* FeLaO3 in R-3c, lanthanum-site cadmium, dopant: Cd, 12.5%: PBEsol lattice constant a 5.419 Å, lattice constant c 13.07 Å, mean distance from the doped site to its 9 nearest neighbours 2.623 Å, change in volume per atom -0.958 %
* alpha-GeTe in R3m, Ga substituting for Ge, 1 in 16: r2SCAN lattice constant a 4.176 Å, lattice constant c 11.06 Å, mean distance from the doped site to its 6 nearest neighbours 3.038 Å, change in volume per atom -0.622 %
* AgLaSb2 in P4/nmm: PBEsol lattice constant a 4.374 Å, lattice constant c 10.68 Å [measured: a = 4.391, c = 10.848 Å (tetragonal ZrCuSi2-type, powder XRD)]
* Zn3MgS4 in P3m1, +1% biaxial strain in the (0001) plane: PBEsol lattice constant a 3.870 Å, lattice constant c 12.52 Å